Calculated properties

Compound, Symmetry, experiment, Functional, Mean atomic volume [Å^3/atom]
K₂PbZnO₄, Pc, -, r²SCAN, 17.0
Ba₁₆Sr₇PtU₈O₄₈, I4/mmm, -, HSE06, 17.6
LiTa₆Nb₁₂C₁₅S₆, P3̄1m, -, r²SCAN, 12.9
W24N47H, C2, -, r2SCANh, 20.0
NaPt₃In₅Ga, P3̄m1, -, r2SCAN+rVV10, 22.6
LuNi₂Al₃, P6/mmm, -, r²SCAN, 15.2
Lu₂Si₂O₇ (lutetium disilicate), P4₁2₁2, "volume = 11.70 Å³/atom (293 K, diffraction)", HSE06, 11.8
KBaSrLaTi₄O₁₂, Amm2, -, HSE06, 12.1
Lu₁₅AgTi₇WO₄₀, P1, -, r2SCANh, 14.0
RaCu₉Al₄, I4/mcm, -, r²SCAN, 15.1
K₂Ba₃Hf₂O₅ClF₅, P4/nmm, -, r²SCAN, 17.4
Ba₂IrO₃, Immm, -, r²SCAN, 17.4
Cu₆MnHfSb₆F₄₂, R3̄, -, r²SCAN, 15.2
InGaAs₂, I4̄2d, -, r²SCAN, 25.5
Ce8BiTh3O24, P3m1, -, r²SCAN, 13.8
Ba₃CaS₄, Cmmm, -, r2SCAN+rVV10, 30.2
alpha-sodium aluminum dioxide, R3̄m, -, r²SCAN, 9.4
NaNi₅Ge₃, P4/mmm, -, r²SCAN, 13.5
Ca₃IrN, Pnma, -, r²SCAN, 20.6
NaGa7Hf2N10, P3m1, -, r²SCAN, 11.8
Ti₄Ag₄C₃, R3̄m, -, r²SCAN, 13.8
Ge₂TeSe₃, C2, -, r2SCAN+rVV10, 28.9
Ba₇SrPb₆Ti₂O₂₄, R3, -, HSE06, 14.7
LiHgGaGeP₄, I4̄, -, r2SCAN+rVV10, 23.6
Bi5Sc3O12, I-43m, -, r²SCAN, 15.2
Bi₇Cu₈TcO₈Se₈, P4mm, -, r²SCAN, 17.2
LiLa₂CoO₆, P2₁/c, -, r²SCAN, 11.1
CuZnS₂, I4̄2d, -, r²SCAN, 18.4
W₃₁N₄₈, P3̄1m, -, r²SCAN, 11.0
LiMgAl₂SbTe₃, Cm, -, r2SCAN+rVV10, 30.5
PdCu₂Sn₂, I4/mmm, -, r2SCAN+rVV10, 17.2
Ag₂Te (disilver telluride), Fd3̄m, Ag2Te (P21/c): volume = 22.61 Å³/atom (diffraction), r2SCAN+rVV10, 25.0